Simulation summary

Formula; Space group; Case; Method; Volume [Å³ per atom]; measured
CSi7; #8; -; PET-OMat-S (machine-learned potential); 17.5; -
Mo3CrN4; #12; +1.5% uniaxial strain parallel to [0001]; PET-OMat-S (machine-learned potential); 9.7; -
ordered InP0.875Sb0.125; #8; -; DFT (PBE); 27.6; -
hexagonal close-packed La; -; initial structure: hcp; WC; 34.8; La (Fm-3m): volume = 37.13 Å³/atom (diffraction)
ordered FeSe0.5Te0.5; #164; -; PET-OMat-S (machine-learned potential); 17.7; -
Sr2ZnN2; #139; -; DFT (PBEsol); 18.6; volume = 19.24 Å³/atom (diffraction)
gray As; R-3m; -2.4% uniaxial strain along [1-100]; SevenNet-l3i5+D3(BJ) (machine-learned potential); 21.3; unstrained As (R-3m): volume = 21.53 Å³/atom (diffraction)
Fe2O3; R-3c; -; DFT (PBEsol); 8.4; Fe2O3 (C2/c): volume = 10.07 Å³/atom (293 K, diffraction)
La2NP; #166; under biaxial strain of -1.5% in the (0001) plane; PET-MAD-S 1.6 (machine-learned potential); 21.6; -
ordered Mg0.5Cd0.5C6; #191; -; DFT (PBEsol); 11.9; -
GaN; -; under biaxial strain of +1.6% in the (11-20) plane; PET-MAD-S 1.6+D3(BJ) (machine-learned potential); 11.5; unstrained GaN (P63mc): volume = 11.52 Å³/atom (diffraction)
gamma-TiH; P42/mmc; -1.2% biaxial strain in the (001) plane; WC; 9.5; -